First-principles data

* (100)-oriented LaPdNiSb2 surface (#129), 6.8-Å-thick slab: r2SCAN+rVV10 (remark: doubtful) density of states within about 0.2 eV of the Fermi energy 0.499 states/eV per atom
* Sc6ZnBi2 (#189), point defect Zn_{Bi}⁰, 27-atom host supercell, chemical potentials taken from the elemental phases: HSE06 (remark: doubtful: it includes the strain energy of another functional's geometry) formation energy 1.84 eV
* Hf2CN (P4/nmm): r2SCAN a 3.237 angstrom, cell length c 9.210 angstrom, ρ 13.18 g cm⁻³, nearest-neighbor distance averaged over all atoms 2.249 angstrom, minimum atomic pair distance r_min 2.207 angstrom
* (100)-oriented FePdNi surface (#107), 6.5-Å-thick slab: PBEsol+SOC surface energy σ 2.33 J/m^2
* Sr2TlSbO6 (#148): HSE06 theoretical widest gap in the density of states around E_F 2.365 eV, theoretical energy separation between the highest filled and lowest empty states 2.365 eV
* CdSn5O6 (#6), 2D slab, 1 monolayer: PBEsol+D3(BJ) (remark: doubtful) ionization potential 4.68 eV
* RuSn2 (I4/mcm), Pb substituting for Ru, 1 in 8: SOGGA11 density of states within about 0.4 eV of the Fermi energy 0.474 states/eV per atom
* (110)-oriented half-Heusler ZrRuSb surface, 6.6-Å-thick slab: HISS (remark: doubtful: it includes the strain energy of another functional's geometry) surface energy σ 1.52 J/m^2
* Bi2In2Ga2Se9 (#12): r2SCAN+D3(BJ) V/N 25.5 Å^3/atom
* (110)-oriented NbRhSb surface (#216), 4.3-Å-thick slab: PBEsol workfunction 4.37 eV
* (10-10)-oriented Sc4RhInGa2 surface (#166), 4.1-Å-thick slab: r2SCAN density of states within about 0.2 eV of the Fermi energy 0.970 states/eV per atom
* CsCdInP2 (#12), point defect S_{P} (3-fold site), on 1 of 12 sublattice sites: BEEF-vdW (remark: doubtful: it includes the strain energy of another functional's geometry) substitution energy E_sub -0.85 eV
* (110)-oriented Nb5Mo3 surface (#123), 9.1-Å-thick slab: HSE06 theoretical VBM–CBM gap 0.00 eV
* NaPdPS4 (#69), point defect Vac_{S}⁰, 28-atom simulation cell: B1WC theoretical widest gap in the density of states around E_F 2.160 eV, theoretical energy separation between the highest filled and lowest empty states 2.160 eV
* Ca2Zn7Al (#115), point defect Vac_{Ca}⁰, 30-atom simulation cell: r2SCAN avg. 1NN radial relaxation around the defect (+ outward, − inward) -0.006 angstrom, maximum host-atom displacement 0.071 angstrom
* (010)-oriented CrCo2 surface (#63), 12.8-Å-thick slab: PBEsol density of states within about 0.2 eV of the Fermi energy 1.176 states/eV per atom, spin polarization near the Fermi level -7.60 %, maximum site-projected spin moment 1.011 Bohr magnetons
* Mn2FeGaC (#10), point defect N_{C}, on 1 of 6 sublattice sites: HSEsol density of states within about 0.4 eV of the Fermi energy 0.277 states/eV per atom, spin polarization near the Fermi level 0.65 %, total magnetization of the cell 55.76 Bohr magnetons, maximum site-projected spin moment 3.459 Bohr magnetons
* La2Pd5Si2 (P4/mmm), neutral Pd vacancy (12-fold site), 36-atom cell, from the pure elements: PBEsol formation energy 1.64 eV
* W2Si (#140), point defect Vac_{Si}⁰, 24-atom simulation cell: r2SCAN avg. 1NN radial relaxation around the defect (+ outward, − inward) -0.073 angstrom, maximum host-atom displacement 0.085 angstrom
* CdZn5S4Te2 (#156): r2SCAN a 4.040 angstrom, cell length c 19.90 angstrom
* (10-10)-oriented Zr3Co2PdAl3 surface (#189), 18.0-Å-thick slab: PBEsol theoretical VBM–CBM gap 0.00 eV
* ZrTiGe4O12 (C2): LDA theoretical widest gap in the density of states around E_F 3.374 eV, theoretical energy separation between the highest filled and lowest empty states 3.374 eV
* A15 Ti3Ir, point defect Ta_{Ti}, on 1 of 24 sublattice sites: r2SCAN density of states within about 0.4 eV of the Fermi energy 1.194 states/eV per atom
* (001)-oriented manganese metatitanate surface (#62), 10.2-Å-thick slab: SOGGA (remark: not the ground state) total magnetic moment per atom 1.00 Bohr magnetons per atom
* (11-20)-oriented B2PSb surface (#160), 8.6-Å-thick slab: HSE06 theoretical minimum direct energy gap 1.191 eV
* 21R-SiC (R3m), Mn substituting for Si (site 1 of 7), 14.3% Mn: r2SCAN a 3.082 angstrom, cell length c 53.47 angstrom, avg. dopant–NN distance (4 neighbors) 1.951 angstrom, lattice volume change on a per-atom basis 1.367 %
* (100)-oriented Zn2In3 surface (#127), 7.2-Å-thick slab: PBEsol (remark: doubtful) workfunction 4.15 eV
* (11-20)-oriented SrTiSb2 surface (#166), 8.2-Å-thick slab: HSEsol theoretical VBM–CBM gap 0.45 eV
* Ba3Si2As4 (C2/c), (001) surface, 9.7 Å film: PBEsol ionization potential 3.82 eV
* Bi3GaS3Te2Se (Pm): rev-vdW-DF2 average electron effective mass 0.39 m0
* (100)-oriented CrNi4 surface (#87), 8.3-Å-thick slab: mBEEF (remark: doubtful: it includes the strain energy of another functional's geometry) surface energy σ 2.96 J/m^2
* eulytine (bismuth orthosilicate), point defect Re_{Bi}, on 1 of 8 sublattice sites: N12-SX theoretical widest gap in the density of states around E_F 1.898 eV, theoretical energy separation between the highest filled and lowest empty states 1.898 eV, total magnetization of the cell 2 Bohr magnetons, maximum site-projected spin moment 2.002 Bohr magnetons [experiment: undoped Bi4Si3O12 (I-43d): optical gap 4.35 eV (single crystal, transmission cut-off wavelength)]